When Nb5TaN6 (Cm, #8) is calculated with DFT (r2SCAN), the volume per atom is 10.9 Å3/atom.
As measured, CsH2PO4 (P21) has a volume of 14.64 Å³/atom (diffraction). We ran DFT (r2SCAN) on ferroelectric cesium dihydrogen phosphate and found that its volume per atom is 14.7 Å3/atom.